[r²SCAN] SrPb5Te6 (space group C2/m), under 4.5 GPa (remark: without LO-TO splitting): maximum zone-center phonon frequency (no LO-TO splitting) = 147 cm⁻¹
[HSE06] YTlSSe (space group P-6m2), ε = -3.6% along [0001], all other strain components zero (remark: without LO-TO splitting): maximum zone-center phonon frequency (no LO-TO splitting) = 289 cm⁻¹
[HSE12] A15 Mo3Ir, ε = +2% along [111], all other strain components zero (remark: without LO-TO splitting): maximum zone-center phonon frequency (no LO-TO splitting) = 223 cm⁻¹
[PBEsol] LiNbO3-type MgTiO3, ε_biax = +2% in the (10-10) plane, all other strains zero (remark: without LO-TO splitting): maximum zone-center phonon frequency (no LO-TO splitting) = 761 cm⁻¹; vs lab value: unstrained MgTiO3 (R-3): highest zone-centre phonon 714 cm⁻¹ (powder, 293 K, Raman spectroscopy)
[PET-OMAD-S (machine-learned potential)] AgAlSeTe (space group I212121) (remark: without LO-TO splitting): maximum zone-center phonon frequency (no LO-TO splitting) = 334 cm⁻¹
[PBEsol] NaCaScF6 (space group P3) (remark: without LO-TO splitting): maximum zone-center phonon frequency (no LO-TO splitting) = 443 cm⁻¹
[PBEsol] Hf2N2O (space group I4/mmm) (remark: without LO-TO splitting): maximum zone-center phonon frequency (no LO-TO splitting) = 811 cm⁻¹
[PBEsol] LiInTe2 (space group P-3m1), at 4 GPa (remark: without LO-TO splitting): maximum zone-center phonon frequency (no LO-TO splitting) = 304 cm⁻¹
[HSE06] In2PSb (space group R3m) (remark: without LO-TO splitting): maximum zone-center phonon frequency (no LO-TO splitting) = 318 cm⁻¹
[optPBE-vdW] NiPtAl2 (space group P4/mmm) (remark: without LO-TO splitting): maximum zone-center phonon frequency (no LO-TO splitting) = 320 cm⁻¹
[PBEsol] Co3In2Ge2 (space group Immm) (remark: without LO-TO splitting): maximum zone-center phonon frequency (no LO-TO splitting) = 289 cm⁻¹
[SG4] Ag2CdGeSeTe3 (space group Cm), ε = +2% along [100], all other strain components zero (remark: without LO-TO splitting): maximum zone-center phonon frequency (no LO-TO splitting) = 231 cm⁻¹
[GFN1-xTB (tight binding)] Ga3AlPAs3 (space group R3m), under 4 GPa (remark: without LO-TO splitting): maximum zone-center phonon frequency (no LO-TO splitting) = 372 cm⁻¹
[PBEsol] WInO4 (space group P21/c), ε = -3.6% along [100], all other strain components zero (remark: without LO-TO splitting): maximum zone-center phonon frequency (no LO-TO splitting) = 790 cm⁻¹
[PET-OMAD-S (machine-learned potential)] WPt3 (space group P4/mmm) (remark: without LO-TO splitting): maximum zone-center phonon frequency (no LO-TO splitting) = 195 cm⁻¹
[PBEsol] SrAg2Te2 (space group P-3m1) (remark: without LO-TO splitting): maximum zone-center phonon frequency (no LO-TO splitting) = 131 cm⁻¹
[EAM (force field)] Au3CuAg2 (space group C2/m), +3% uniaxial strain parallel to [010] (remark: without LO-TO splitting): maximum zone-center phonon frequency (no LO-TO splitting) = 167 cm⁻¹
[PBEsol] Co2N (space group Pnnm), sheared by +1.8% between the [010] and [100] axes (remark: without LO-TO splitting): maximum zone-center phonon frequency (no LO-TO splitting) = 660 cm⁻¹
[PET-OMAD-S (machine-learned potential)] PbSi3C3Sn (space group Pm), same cell size and shape as GeSi3C3Sn (remark: without LO-TO splitting): maximum zone-center phonon frequency (no LO-TO splitting) = 862 cm⁻¹
[PET-OMat-S (machine-learned potential)] Li2WOF5 (space group Cm) (remark: without LO-TO splitting): maximum zone-center phonon frequency (no LO-TO splitting) = 882 cm⁻¹
[r²SCAN] MoNiAl2 (space group Fm-3m), ε_biax = +3% in the (001) plane, all other strains zero (remark: without LO-TO splitting): maximum zone-center phonon frequency (no LO-TO splitting) = 304 cm⁻¹
[PBEsol] NbW4Mo (space group C2/m), +1.5% uniaxial strain along [010] (remark: without LO-TO splitting): maximum zone-center phonon frequency (no LO-TO splitting) = 270 cm⁻¹
[HSE06] La2GaTe (space group Cmcm) (remark: without LO-TO splitting): maximum zone-center phonon frequency (no LO-TO splitting) = 160 cm⁻¹
[PBEsol] Fr2CaTe2 (space group Ibam) (remark: without LO-TO splitting): maximum zone-center phonon frequency (no LO-TO splitting) = 236 cm⁻¹
[PBEsol] CsCu3SSe (space group P3m1) (remark: without LO-TO splitting): maximum zone-center phonon frequency (no LO-TO splitting) = 414 cm⁻¹
[GFN1-xTB (tight binding)] GaP (space group P63/mmc), under 2 GPa (remark: without LO-TO splitting): maximum zone-center phonon frequency (no LO-TO splitting) = 229 cm⁻¹; vs lab value: GaP (F-43m) at ambient pressure: highest zone-centre phonon 366 cm⁻¹ (300 K, infrared reflectivity)
[HSE06] Mg5ZnS2Te4 (space group P3m1) (remark: without LO-TO splitting): maximum zone-center phonon frequency (no LO-TO splitting) = 374 cm⁻¹
[PBEsol] AlIn3P2AsSb (space group P1), +2% uniaxial strain parallel to [010] (remark: without LO-TO splitting): maximum zone-center phonon frequency (no LO-TO splitting) = 400 cm⁻¹
[PET-OMat-S (machine-learned potential)] MnFeGa2 (space group Fm-3m) (remark: without LO-TO splitting): maximum zone-center phonon frequency (no LO-TO splitting) = 242 cm⁻¹
[HSE06] SnHg2Cd2S5 (space group Imm2) (remark: without LO-TO splitting): maximum zone-center phonon frequency (no LO-TO splitting) = 279 cm⁻¹
[PBEsol] Hf4PbGe (space group I422) (remark: without LO-TO splitting): maximum zone-center phonon frequency (no LO-TO splitting) = 245 cm⁻¹
[PBEsol] Ta2MnVPt4 (space group Cmmm) (remark: without LO-TO splitting): maximum zone-center phonon frequency (no LO-TO splitting) = 257 cm⁻¹